Compound, Space group, Functional, Remark, K_0 [GPa], lab value
zinc-blende silicon carbide, -, SevenNet-l3i5+D3(BJ) (machine-learned potential), -, 208, "bulk modulus = 225 GPa (β (3C), 298 K, from elastic constants)"
β-magnesium chloride, -, PBEsol+D3, -, 26, -
rutile manganese(II) fluoride, "P4₂/mnm, No. 136", PBEsol, -, 94, "bulk modulus = 87.99 GPa (rutile, 298 K, adiabatic, Hill average from single-crystal elastic constants, resonance)"
Mg3ZnO4, P2/m, PBE, -, 153, -
VCo2Sn, Fm-3m, PBEsol, -, 197, -
orthorhombic B₄PAs₂Sb, "Pmm2, No. 25", PET-OMAD-S (machine-learned potential), -, 133, -
orthorhombic Ni₅AgSn₂, "Amm2, No. 38", PET-OMat-S (machine-learned potential), -, 147, -
trigonal InGaAl₄Sb₆, "P3m1, No. 156", PBE, -, 46, -
tetragonal TaNbC₂, "P4/mmm, No. 123", PBE, -, 314, -
face-centered cubic tungsten, -, EAM (force field), doubtful: the cell is unstable against strain in DFT, 594, "W (Im-3m): bulk modulus = 323.2 GPa (298 K, isothermal)"
tetragonal Mg₂SnSiN₄, "I4̄, No. 82", PET-OMAD-S+D3(BJ) (machine-learned potential), -, 154, -
tetragonal cadmium indium sulfide, "I4̄, No. 82", PBEsol, -, 30, "CdIn2S4 (Fd-3m): bulk modulus = 78 GPa (powder, high-pressure X-ray diffraction)"